Simulation summary

Within DFT-r2SCAN, orthorhombic Mn2PbSTe2 (Imm2) (remark: not the ground state) is found to have a density of 5.113 g cm⁻³, a mean NN distance of 2.668 Å, a length of lattice vector a of 4.350 Å, a length of lattice vector b of 4.709 Å, a unit cell dimension c of 19.17 Å and an average Mn-site bond length (4 nearest neighbors) of 2.685 Å. orthorhombic AgCoCuPt (Pmm2) was studied in DFT-r2SCAN, where its density equals 12.55 g cm⁻³, its mean NN distance equals 2.595 Å, its length of lattice vector a equals 2.711 Å, its length of lattice vector b equals 4.579 Å, its unit cell dimension c equals 4.533 Å and its average Pt-site bond length (12 nearest neighbors) equals 2.716 Å. monoclinic bismuth disulfide (C2/c) was studied in DFT-r2SCAN, where its density equals 5.972 g cm⁻³, its mean NN distance equals 2.568 Å, its length of lattice vector a equals 12.54 Å, its length of lattice vector b equals 7.144 Å, its unit cell dimension c equals 7.255 Å and its ∠(a, c) of the conventional cell equals 110.8 degrees. Within DFT-r2SCAN, cubic CaO3V (Pm-3m) is found to have a density of 4.254 g cm⁻³, a mean NN distance of 2.050 Å, a length of lattice vector a of 3.786 Å and an average Ca-site bond length (12 nearest neighbors) of 2.677 Å. When it is measured, a = 3.76 Å (cubic perovskite). When CaO3V (perovskite type, Pnma) is measured, the density is 4.291 g/cm³ (X-ray cell volume). Within DFT-HSE06, monoclinic magnesium phosphide (C2/m) is found to have a density of 2.256 g cm⁻³, a mean NN distance of 2.527 Å, a length of lattice vector a of 15.71 Å, a length of lattice vector b of 3.986 Å, a unit cell dimension c of 9.671 Å and a ∠(a, c) of the conventional cell of 100.6 degrees. Experiment gives Mg3P2 (anti-Mn2O3 type, Ia-3) a density of 2.06 g/cm³ (298 K). Within DFT-r2SCAN, cubic KO6PbTa2 (Fm-3m) (-1% [110] uniaxial strain) is found to have a density of 8.995 g cm⁻³, a mean NN distance of 2.171 Å, a min. Pb–1NN distance of 2.818 Å, a distance from Pb to its farthest first-shell neighbor of 2.862 Å and an average lateral strain of 0.327 %. Within DFT-r2SCAN, orthorhombic MgPb2S4Sn (Pmm2) is found to have a density of 5.933 g cm⁻³, a mean NN distance of 2.782 Å, a length of lattice vector a of 4.006 Å, a length of lattice vector b of 5.814 Å, a unit cell dimension c of 8.239 Å and an average Mg-site bond length (6 nearest neighbors) of 2.757 Å. rock-salt lead(II) sulfide was studied in DFT-r2SCAN, where its density equals 7.455 g cm⁻³, its mean NN distance equals 2.987 Å, its length of lattice vector a equals 5.974 Å and its average Pb-site bond length (6 nearest neighbors) equals 2.987 Å. When it is measured, the density is 7.6 g/cm³ (rock salt, 300 K) and a = 5.946 Å (synchrotron X-ray powder diffraction).